Computed values

formula	symmetry	system	functional	remark	mean atomic volume [Å3/atom]	lab value
cubic boron phosphide	-	-	PET-OMat-S (machine-learned potential)	-	11.7	volume 11.68 Å³/atom (diffraction)
K₂PdBr₄ (potassium tetrabromopalladate(II))	#123	-	SCAN	-	33.4	volume 33.79 Å³/atom (diffraction)
Bi₂LuO₄Cl	#123	-	PET-OMat-S+D3(BJ) (machine-learned potential)	-	16.2	volume 16.18 Å³/atom (diffraction)
AlNi₂Ti	#225	-	PET-OMAD-S (machine-learned potential)	-	12.4	-
BiLi₂Na	#225	-	DFT (LDA)	-	19.7	-
cubic lithium antimonide	-	uniaxial strain ε = -1% along [111]	DFT (LDA)	-	16.2	unstrained Li3Sb (Fm-3m): volume 17.64 Å³/atom (diffraction)
wurtzite silicon carbide	-	under 3 GPa	Vashishta (force field)	-	10.0	SiC (P63mc) at ambient pressure: volume 10.34 Å³/atom (diffraction)
WNb	#221	superlattice with 1/1 periodicity	DFT-r2SCAN	-	16.8	-
InPd₂Au	#156	-	PET-OMat-S (machine-learned potential)	-	17.8	-
AlB2-type ZrB2	P6/mmm	-	vdW-DF-cx	-	10.2	volume 10.18 Å³/atom (diffraction)
C11b CuHf₂	-	-	PET-OMAD-S (machine-learned potential)	-	18.2	volume 18.64 Å³/atom (diffraction)
CdY	#221	-	DFT (LDA)	-	24.1	volume 25.72 Å³/atom (diffraction)
rock-salt SrSe	Fm-3m	-	PET-OMat-S (machine-learned potential)	-	31.3	volume 30.23 Å³/atom (diffraction)
ordered Sc₀.₅In₀.₅N	#166	biaxially strained by -2.4% in the (10-10) plane	MACE-MPA-0 (machine-learned potential)	-	11.8	-
BAlP₂	#115	-	DFT (LDA)	-	15.4	-
Ag	Fm-3m	-0.75% biaxial strain in the (001) plane	EAM (force field)	-	17.0	unstrained Ag (Fm-3m): volume 17.05 Å³/atom (293 K, diffraction)
VSe (vanadium monoselenide)	#194	-	SevenNet-0 (machine-learned potential)	not the ground state	17.7	volume 16.59 Å³/atom (diffraction)
P-AlTi₃C	-	-	r²SCAN+rVV10	-	14.4	-
rutile-type ruthenium dioxide	-	uniaxial strain ε = +1.5% along [110]	DFT-PBEsol	-	10.4	unstrained RuO2 (P42/mnm): volume 10.46 Å³/atom (diffraction)
B2 YMg	-	-	DFT-PBEsol	-	26.5	volume 27.37 Å³/atom (diffraction)
Co₆WNb	#187	-	DFT-PBE	-	11.7	-
rock-salt TiN	Fm-3m	-3.6% uniaxial strain along [110]	GFN1-xTB (tight binding)	-	9.0	unstrained TiN (Fm-3m): volume 9.51 Å³/atom (diffraction)
D022 niobium trialuminide	#139	-	DFT-PBEsol	-	15.7	-
hexagonal cadmium selenide	-	-	LAK	-	30.5	volume 28.05 Å³/atom (diffraction)